DFT results

Formula  Symmetry  Case  lab value  Method  Remark  Result
MnS  Cmc2_1  -0.5% strain applied along the [001] axis  unstrained MnS (cubic, Fm-3m): density = 3.99 g/cm³ (theoretical density)  GGA-PBEsol  -  lattice constant a 3.821 angstrom; b lattice parameter 6.436 angstrom; c-axis length 6.289 angstrom; crystal density 3.736 g/cm3; average nearest-neighbor distance 2.315 angstrom; minimum first-shell coordination distance d_min of Mn 2.315 angstrom
Mo  P63/mmc  -  -  GGA-PBEsol  -  electronic density of states near the Fermi level (within about 0.2 eV) 1.301 states/eV per atom
Mo4SSe7  Cm  -  -  GFN1-xTB (tight binding)  doubtful: it relaxed to a cell whose proportions differ from the given one's by over 8%  calculated E_g 0.95 eV
antiperovskite GaNi3C  -  -  -  r²SCAN  -  electronic density of states near the Fermi level (within about 0.2 eV) 0.413 states/eV per atom
TaMo3S5Te3  Pm  +2.4% uniaxial strain along [100], other dimensions held  -  r2SCAN+D3(BJ)  -  average nearest-neighbor distance 2.501 angstrom; minimum first-shell coordination distance d_min of S 2.390 angstrom; maximum first-shell S–neighbour separation r_max 2.478 angstrom
antiperovskite InMn3C  -  -  -  WC  -  electronic density of states near the Fermi level (within about 0.2 eV) 0.854 states/eV per atom; spin polarization near the Fermi level -35.99 %; highest spin moment of any atom 1.464 μB
Sn3N4  I-43d  -  Sn3N4 (γ, spinel, Fd-3m): band gap = 1.55 eV  r²SCAN  -  calculated E_g (direct) 0.634 eV
NaBi2  Fd-3m  -  -  LDA  doubtful  electronic density of states near the Fermi level (within about 0.2 eV) 0.612 states/eV per atom
HfZr2NbO8  Pmm2  +3.6% biaxial strain in the (001) plane  -  GGA-PBE  -  E_strain 46.36 meV/atom; average of the two in-plane principal stresses (tension taken as positive) 17.70 GPa
AlCuSiSe4  I-4  +1.5% (001) biaxial strain  -  GGA-PBE  -  relative change in the (001) interplanar spacing -1.426 %
ordered Sc0.5Al0.5N  P4/mmm  -  -  GGA-PBE  without LO-TO splitting  highest phonon wavenumber at q = 0 (without LO–TO splitting) 615 cm⁻¹
stishovite (SiO2)  P42/mnm  +2.25% shear strain between [110] and [001]  unstrained SiO2 (P42/mnm): optical gap = 8.75 eV (single crystal, 290 K, optical absorption threshold)  GW (G0W0@PBE)  -  calculated E_g (direct) 7.844 eV
Ru11Rh  Pmm2  -  -  RPBE  -  electronic density of states near the Fermi level (within about 0.4 eV) 0.908 states/eV per atom
BiSb3Se6  -  2D sheet  -  GGA-PBEsol  -  average nearest-neighbor distance 2.800 angstrom; distance between the outermost atomic planes 6.900 angstrom; lattice constant a 4.017 angstrom; b lattice parameter 6.972 angstrom; average distance from the Se site to its first coordination shell 2.892 angstrom
shandite-type Sn2Ni3S2  -  -  volume = 16.19 Å³/atom (diffraction)  MACE-MPA-0 (machine-learned potential)  -  cell volume per atom 16.4 Å³/atom
W3GeSi5  Fmm2  at 12 GPa  -  r²SCAN  -  lattice constant a 4.495 angstrom; b lattice parameter 13.48 angstrom; c-axis length 7.757 angstrom; crystal density 10.80 g/cm3; average nearest-neighbor distance 2.560 angstrom; minimum first-shell coordination distance d_min of Si 2.545 angstrom